DFT results

When the Mg-Ta-Ir compound MgTaIr2 [I4/mmm] is calculated with vdW-DF-cx, the formation energy from the elements is -0.59 eV atom⁻¹.

We ran MACE-MPA-0 (machine-learned potential) on lithium gold hydride (LiAuH2) [R-3m] and found that its formation energy from the elements is -0.30 eV atom⁻¹.

We ran PBEsol on copper indium rhodium oxide (Cu3InRh2O6) [C2/m] (remark: doubtful) and found that its hole effective mass mh* harmonically averaged over directions is 2.070 mₑ.

We ran HSEsol on B2 CoAl (applied [001]–[110] shear of +1.5%) and found that its calculated energy gap is 0.00 eV. Experimentally, unstrained CoAl (Pm-3m) has a band gap of 0 eV (metallic, no gap).

We ran PBEsol on brownmillerite Ba2In2O5 (biaxially strained by -1% in the (001) plane) and found that its mean atomic volume is 16.6 A^3/atom. When unstrained Ba2In2O5 (Ima2) is measured, the volume is 16.97 Å³/atom (diffraction).

When Ba2Ag5LaSe5S [Cm] is calculated with HSE06, the calculated direct band gap is 2.118 eV and the hole effective mass mh* harmonically averaged over directions is 0.592 mₑ.

When the Ca-Pd-Ag-Zn compound CaPd2AgZn2 [P-3m1] is calculated with BEEF-vdW, the mean atomic volume is 19.3 A^3/atom.

We ran r2SCAN+D3(BJ) on HfTi3N4Br4 [Pm] and found that its mean atomic volume is 16.7 A^3/atom.

We ran AM05 on Pb2SSe [R-3m] and found that its mean atomic volume is 27.8 A^3/atom.

When Rb2Ca2PAs [P4mm] is calculated with PET-OMat-S (machine-learned potential), the C44 is 6.72 GPa, the Hill-averaged Poisson ratio is 0.280, the vL (polycrystal) is 3.561 km/s, the shear sound speed (polycrystalline) is 1.969 km/s and the Debye temperature (elastic) is 200.3 K.

We ran PBEsol+D3(BJ) on Sn3H12GaN [R3m] and found that its hole effective mass mh* harmonically averaged over directions is 1.574 mₑ.

When Rb2OsO2F4 [C2/m] is calculated with r2SCAN, the average high-frequency dielectric constant is 2.546 and the directionally averaged long-wavelength refractive index is 1.596.

When ScTiNO2 [I212121] is calculated with MACE-MPA-0 (machine-learned potential) (remark: without LO-TO splitting), the ω_max(Γ) is 789 cm⁻¹.

When the Ta-Zr-Mn compound TaZrMn4 [F-43m] is calculated with PBEsol, the min. optical phonon freq. at Γ (imag. as negative) is 130.2 cm⁻¹.

When CN [Pnnm] (-4.5% biaxial strain in (010), no Poisson relaxation) is calculated with HSE06 (remark: without LO-TO splitting), the ω_max(Γ) is 1565 cm⁻¹. As measured, unstrained CN (Pbca) has a highest zone-centre phonon of 2340 cm⁻¹ (20 K, Raman spectroscopy).

When AlB2-type CrB2 (+2.25% biaxial strain in (11-20), no Poisson relaxation) is calculated with PBEsol, the min. optical phonon freq. at Γ (imag. as negative) is 385.4 cm⁻¹.

We ran r2SCAN on the Ru-Rh compound Ru7Rh [Fm-3m] and found that its average DOS within approximately ±0.2 eV of the Fermi level is 0.978 states/eV per atom.

We ran r2SCAN+rVV10 on hafnium vanadium nitride (HfV3N2) [Amm2] and found that its formation energy from the elements is -1.07 eV atom⁻¹.

When the W-Rh-Cu-Al compound W2Rh2CuAl3 [P4mm] is calculated with LAK, the mean atomic volume is 14.8 A^3/atom.

We ran r2SCAN on indium gallium antimonide (InGa3Sb2) [P-3m1] and found that its ρ_calc is 6.524 g/cc, its average nearest-neighbour interatomic distance is 2.939 Å, its lattice constant a is 4.974 Å, its unit-cell edge length c is 6.742 Å, its average bond length from In to its 11 closest atoms is 3.420 Å and its average bond length from Ga to its 11 closest atoms is 3.208 Å.

When sodium lanthanum telluride (NaLaTe2) [R-3m] is calculated with DSH, the calculated direct band gap is 3.170 eV.

We ran r2SCAN+rVV10 on PtSSe [C2/m] and found that its lattice constant a is 11.55 Å, its lattice parameter b is 3.601 Å, its unit-cell edge length c is 6.245 Å, its ρ_calc is 7.930 g/cc, its average nearest-neighbour interatomic distance is 2.424 Å and its conventional unit-cell parameter β is 99.28 degrees.

We ran HSE06 on Sr2MnO2F2 [I4/mmm] (in the Sr2CuO2F2 lattice) (remark: doubtful: the cells may be in different spin or electronic states, so their differences needn't come from the stated change) and found that its highest spin magnetic moment among all atomic sites is 4.073 Bohr magnetons.

We ran r2SCAN on Tl2ZrCl4IBr [Cm] (+4.5% biaxial strain in (001), no Poisson relaxation) and found that its average high-frequency dielectric constant is 3.628 and its directionally averaged long-wavelength refractive index is 1.905.